Computed values

crystal & symmetry & case & functional & remark & ω_max(Γ) [cm^-1] & experiment \\
\hline
PtPd3Co4 & I4/mmm & - & EAM (force field) & without LO-TO splitting & 259 & - \\
Pd9AlSn2 & P4/mmm & - & MACE-MPA-0 (machine-learned potential) & without LO-TO splitting & 226 & - \\
Al₂Co₃Ti & P4/mmm, #123 & - & MACE-MPA-0 (machine-learned potential) & without LO-TO splitting & 365 & - \\
VCu3 & Pmmn & - & HSE06 & without LO-TO splitting & 273 & - \\
HfPd2Te3Se3 & P3m1 & - & MACE-MPA-0 (machine-learned potential) & without LO-TO splitting & 189 & - \\
monoclinic CBr4 & C2/c & at 2 GPa & rVV10 & without LO-TO splitting & 611 & - \\
Cs₂MgSe₄Sn & I-42m, #121 & - & r2SCAN & without LO-TO splitting & 283 & - \\
GeSb₃Zr₂ & P-4m2, #115 & - & PET-MAD-S 1.6 (machine-learned potential) & without LO-TO splitting & 195 & - \\
AsB₇N₃P₃ & Imm2, #44 & - & PET-OMAD-S (machine-learned potential) & without LO-TO splitting & 942 & - \\
rock salt InN & - & -0.8% biaxial strain in the (001) plane & PBEsol & without LO-TO splitting & 305 & InN (F-43m): highest zone-centre phonon 457 cm⁻¹ (film, Raman scattering) \\
α-Li₆O₆U & - & - & r2SCAN & without LO-TO splitting & 719 & - \\
CdHf₆SiZn₄ & Cmmm, #65 & - & PBEsol & without LO-TO splitting & 313 & - \\